* Ga₄ZnMn₅ in #123, (110) face, thickness t = 7.6 Å: HSE03 calculated band gap 0.00 eV
* NiPdY₄ in #15, (001) face, thickness t = 10.2 Å: r2SCAN meta-GGA calculated band gap 0.00 eV
* Zn₃Cd₅Se₈ in #156, neutral Se vacancy (V_Se) (site 1 of 8), vs. pure elements, 48 atoms/cell: HSE06 hybrid DFT formation energy 2.96 eV
* Pd₆WMg in #123: DFT (PBEsol) density of states within about 0.4 eV of the Fermi level 0.440 states/eV per atom
* In3O4 in I41/amd, Sn substituting for In (4-fold site), 1 in 12: PET-MAD-S 1.6 (machine-learned potential) substitution energy 0.54 eV
* Np₂KSe₆ in #71, Cs-for-K substitution (Cs_K), on 1 of 4 sublattice sites: DFT (PBEsol) lattice constant a 4.018 Å, lattice constant b 5.403 Å, lattice constant c 21.84 Å, mean distance from the doped site to its 8 nearest neighbours 3.467 Å, change in volume per atom 2.248 %
* In3Al2AsSb4 in Imm2, neutral Sb-on-In antisite (site 3 of 3), 30-atom cell: r2SCAN meta-GGA mean outward shift of the defect site's first shell of neighbours 0.135 Å, largest shift of a host atom 0.147 Å
* ScLuO₃ in #194, (112̄0) face, thickness t = 7.0 Å: vdW-DF-cx ionization potential 4.77 eV
* Sn₇Nb₁₀ in #162: vdW-DF3-opt2 density of states within about 0.4 eV of the Fermi level 0.672 states/eV per atom
* TaHf₂VC₄ in #166, Nb-for-Hf substitution (Nb_Hf), on 1 of 8 sublattice sites: r2SCAN meta-GGA lattice constant a 3.164 Å, lattice constant c 30.80 Å, mean distance from the doped site to its 6 nearest neighbours 2.256 Å, change in volume per atom -0.627 %
* AuLa₂ in #62: r2SCAN+rVV10 density of states within about 0.4 eV of the Fermi level 0.880 states/eV per atom
* CuNb₂CS₂ in #156, (112̄0) face, thickness t = 6.6 Å: r2SCAN meta-GGA work function 4.51 eV
* SnCuAu₂Te₄ in #121, neutral Au-on-Sn antisite defect (Au_Sn), vs. pure elements, 32 atoms/cell: r2SCAN meta-GGA (remark: doubtful: it includes the strain energy of another functional's geometry) formation energy 0.72 eV
* ZnAg₂SiO₄ in #82, (100) face, thickness t = 4.9 Å: DFT-LDA calculated smallest direct gap 1.919 eV
* PbClBr in #62: DFT (PBEsol) volume 26.6 Å³ per atom
* In₃Au₄Sb in #25, Hg-for-Au substitution (Hg_Au) (next to 2 Au, 3 In and 4 Sb), on 1 of 16 sublattice sites: r2SCAN+SOC (remark: doubtful: it includes the strain energy of another functional's geometry) substitution energy 0.41 eV
* PtGdP, thin film exposing the (112̄0) face, approximately 10 Å thick, with La on the outermost Gd sites: DFT (PBEsol) net magnetic moment 1.40 μB per atom
* rhombohedral beta-CuCNS: HSE12s calculated widest gap near the Fermi level 3.585 eV, calculated gap between filled and empty levels 3.585 eV [experimental value: band gap = 3.6 eV (beta, hexagonal (rhombohedral), powder, UV-visible absorption)]
* InSb₂S₄Cl in #12: r2SCAN+D3(BJ) formation energy -0.66 eV per atom
* Ni4Cu2Ag2InSn3 in Imm2: r2SCAN meta-GGA formation energy 0.01 eV per atom
* Ir₃B₂ in #43, neutral interstitial He atom (Heᵢ), Ir-rich case, periodic cell with 30 atoms: r2SCAN meta-GGA formation energy 3.89 eV
* rock salt SnTe, (112̄0) face, thickness t = 13.3 Å: r2SCAN meta-GGA electron affinity 4.00 eV [experimental value: SnTe (cubic, Fm-3m): electron affinity = 4.5 eV (298 K)]
* YIn2Sc3Pd6 in Immm: DFT (PBEsol) formation energy -0.83 eV per atom
* BiKO₂ in #15, Si-for-Bi substitution (Si_Bi), on 1 of 8 sublattice sites: r2SCAN+rVV10 net spin moment of the cell 1 μB, largest spin moment on one atom 0.047 μB